Computed values

A Br-for-Te substitution (site 5 of 6) in ordered In₀.₅Ga₀.₅Te in P3m1, trigonal (5.56% Br-doped) was studied in r2SCAN+D3(BJ), where its lattice constant a equals 4.177 Å, its lattice constant c equals 26.07 Å, its mean distance from the doped site to its 3 nearest neighbours equals 2.856 Å and its change in volume per atom equals -0.753 %.
Within GGA-PBE, the D019 WCo₃ (0001) surface in P6₃/mmc, hexagonal (8.2-Å-thick slab) is found to have a density of states within about 0.2 eV of the Fermi level of 0.942 states/eV per atom, a spin polarisation near the Fermi level of -48.81 % and a largest spin moment on one atom of 0.675 μB.
Within r2SCAN+rVV10, neutral antisite Ni on the Sn sublattice in Ni₄AuCuSn₂ in R3̄m, rhombohedral (relative to the pure elements, supercell of 32 atoms) is found to have a formation energy of 1.36 eV.
Within GGA-PBE, the Ti₅C₂N₃ (100) surface in C2/m, monoclinic (13.1-Å-thick slab) is found to have a density of states within about 0.2 eV of the Fermi level of 0.456 states/eV per atom.
Within GGA-PBEsol, tetragonal tungsten disilicide in I4/mmm, tetragonal is found to have a density of states within about 0.4 eV of the Fermi level of 0.138 states/eV per atom.
Neutral antisite Re on the W sublattice in W₃Re in Pm3̄n, cubic (32-site supercell, μ_Re at the Re-rich limit) was studied in GGA-PBEsol, where its formation energy equals 0.21 eV.
Measurements on BN (P-6m2) find an optical gap of 6.15 eV (nanostructure, 1 layer, 4 K, deep-UV reflectance contrast). Within HSE, a free-standing 2D crystal of boron nitride (BN) in P6̄m2, hexagonal (number of layers: 4) is found to have a theoretical band gap of 5.64 eV.
Within GGA-PBE, the rutile iridium dioxide (001) surface (8.0-Å-thick slab) is found to have a work function of 5.07 eV.
Within GGA-PBE, a neutral In interstitial in CuIn2O4 in Fd-3m (28-atom cell) is found to have a largest shift of a host atom of 0.932 Å.
As measured, bulk AlP (phase not stated) has a band gap of 2.45 eV (approximate). the wurtzite aluminium phosphide (101̄0) surface in P6₃mc, hexagonal (16.7-Å-thick slab) was studied in GGA-PBE, where its theoretical band gap equals 1.81 eV.
The neutral Fe vacancy in sodium ferrite (NaFeO₂) in P4₁2₁2, tetragonal (32-atom host supercell) was studied in r²SCAN, where its net spin moment of the cell equals 2 μB and its largest spin moment on one atom equals 3.766 μB.
Within PET-OMat-S (machine-learned potential), the (11-20) surface of PtPdSi4 in R-3m (8.7 Å film) is found to have a surface energy of 0.89 J/m2.
Within GGA-PBEsol, Ti₃NbCN₃ in Cm, monoclinic is found to have a density of states within about 0.2 eV of the Fermi level of 0.377 states/eV per atom, a shear modulus (Hill average) of 196.0 GPa and a Young's modulus (Hill average) of 482.4 GPa.
Within rSCAN, CsRbSe₃ in Cmc2₁, orthorhombic (remark: doubtful: it includes the strain energy of another functional's geometry) is found to have a formation energy of -0.92 eV/atom.
the Te₈S (100) surface in C2, monoclinic (7.4-Å-thick slab) was studied in GGA-PBEsol, where its surface energy equals 0.20 J/m2.
Within LDA, the TiVC₂ (110) surface in P4/mmm, tetragonal (6.3-Å-thick slab) is found to have a theoretical band gap of 0.00 eV.
A free-standing 2D crystal of Bi₃Se₄ was studied in GGA-PBE, where its density of states within about 0.4 eV of the Fermi level equals 0.332 states/eV per atom.
Ba2YNbO6 in Fm-3m was studied in GGA-PBEsol, where its formation energy equals -3.20 eV/atom.
Within GGA-PBE, a C-for-N substitution (next to 2 In, 1 Sc and 3 Y) in Y₂Sc₂InN₅ in C2/m, monoclinic (sublattice concentration 1/15) (remark: doubtful: the moment doesn't fit the electron count, so bands are partly filled on this k-mesh) is found to have a net spin moment of the cell of 0.561 μB and a largest spin moment on one atom of 0.160 μB.
A neutral Si vacancy (next to 2 Si, 4 Ti and 2 Zr) in ZrTi3Si8 in Amm2 (36-atom cell, from the pure elements) was studied in PET-OMat-S (machine-learned potential), where its formation energy equals 1.04 eV.
Within PBE+D3(BJ), ordered InSe₀.₅S₀.₅ in R3m, rhombohedral is found to have a formation energy of -0.54 eV/atom.
the Sc₂AlN₃ (101̄0) surface in P3̄m1, trigonal (5.4-Å-thick slab) was studied in GGA-PBEsol (remark: doubtful: it includes the strain energy of another functional's geometry), where its surface energy equals 2.63 J/m2.
Within PET-OMAD-S (machine-learned potential), AuInTe₂ in R3m, rhombohedral is found to have a lowest optical phonon at the zone centre (negative if imaginary) of 21.92 cm⁻¹.
A sheet of Hf3ZrSe5S3 was studied in GGA-PBEsol (remark: doubtful: it includes the strain energy of another functional's geometry), where its energy of mixing from Hf3ZrS8 and Hf3ZrSe8 as such sheets equals -0.190 meV/atom.